First-principles data

## Mg3HgTe4 [P-43m], +3% uniaxial strain along [001]
r²SCAN results
volume: 34.4 Å³ per atom

## Zr$_2$CO [#166], uniaxial [0001] strain of -1%
GGA-PBEsol results
volume: 12.3 Å³ per atom

## Cd$_4$Pb$_2$Se$_5$Te [#156], P = 0.5 GPa
GGA-PBEsol results
volume: 31.8 Å³ per atom

## Nb$_2$W$_5$ [#166]
HSE12s results
volume: 16.2 Å³ per atom

## Cd$_4$MnSeTe$_4$ [#160]
GGA-PBEsol results
remark: not the ground state
volume: 32.1 Å³ per atom

## magnesium boron nitride (Mg$_3$BN$_3$) [#123]
rSCAN results
volume: 10.6 Å³ per atom
lab value: Mg3BN3 (P63/mmc): volume 12.46 Å³/atom (diffraction)

## HfTiSi [#46]
HSE results
volume: 17.0 Å³ per atom

## Ba$_3$S$_2$Se [#164]
PET-OMAD-S (machine-learned potential) results
volume: 33.0 Å³ per atom

## SrMg5Bi4 [P-3m1]
PET-OMAD-S (machine-learned potential) results
volume: 29.4 Å³ per atom

## post-aragonite SrCO3 [Pmmn]
r²SCAN results
volume: 11.7 Å³ per atom
lab value: SrCO3 (Pnma): volume 12.76 Å³/atom (diffraction)

## Mg3ZnO4 [P-6m2]
LAK results
volume: 11.2 Å³ per atom

## ZrTiC$_2$ [#59]
r2SCAN+SOC results
volume: 11.7 Å³ per atom

## Cu$_2$InGaSe$_2$S$_2$ [#42]
GGA-PBEsol results
volume: 21.0 Å³ per atom

## Ca$_3$Sc$_2$O$_6$ [#139]
MACE-MPA-0 (machine-learned potential) results
volume: 14.2 Å³ per atom

## tungsten digermanide (WGe$_2$) [#139], biaxial ε$_∥$ = +2%, (001) plane
OFR2 results
volume: 15.4 Å³ per atom

## vulcanite CuTe [Pmmn], +4.5% biaxial strain in the (001) plane
HSE06+D3(BJ) results
volume: 21.4 Å³ per atom
lab value: unstrained CuTe (Pmmn): volume 22.45 Å³/atom (diffraction)

## ZrNb$_2$Si$_2$ [#127]
GGA-PBEsol results
volume: 16.3 Å³ per atom

## YCo$_2$Ge$_2$ [#139], biaxial ε$_∥$ = +3%, (001) plane
MACE-MPA-0 (machine-learned potential) results
volume: 16.5 Å³ per atom

## WTa2Mo6 [P-31m]
GGA-PBEsol results
volume: 15.8 Å³ per atom

## ilmenite-type zinc metagermanate [#148], biaxial ε$_∥$ = -2.4%, (0001) plane
GGA-PBEsol results
volume: 9.6 Å³ per atom

## Ga$_3$Al$_2$As$_4$Sb [#8]
r²SCAN results
volume: 24.0 Å³ per atom

## Al$_3$BN$_4$ [#215]
MS0 results
volume: 9.2 Å³ per atom

## A15 Mo$_3$Ga [#223]
PET-OMAD-S (machine-learned potential) results
volume: 14.8 Å³ per atom
lab value: volume 15.11 Å³/atom (300 K, diffraction)

## SnGe$_2$Si$_2$ [#8]
GGA-PBEsol results
volume: 23.7 Å³ per atom

## Sr$_2$Cu$_2$In [#71]
GGA-PBEsol results
volume: 24.6 Å³ per atom

## Ti$_2$WNi [#123]
r2SCAN+rVV10 results
volume: 14.6 Å³ per atom

## LaGaF$_6$ [#225]
SevenNet-l3i5 (machine-learned potential) results
volume: 19.2 Å³ per atom

## Zr3Mo3N4 [R32]
optB88-vdW results
volume: 12.8 Å³ per atom

## 1T-PtS2 [P-3m1]
rev-vdW-DF2 results
volume: 18.2 Å³ per atom
lab value: volume 18.26 Å³/atom (diffraction)

## Hf2Ti3Rh [R-3m]
GGA-PBEsol results
volume: 17.4 Å³ per atom

## V$_4$WRu [#65], biaxial ε$_∥$ = -3%, (001) plane
HSE results
volume: 13.0 Å³ per atom

## LiGdPtGe$_2$ [#119]
HSE results
volume: 17.9 Å³ per atom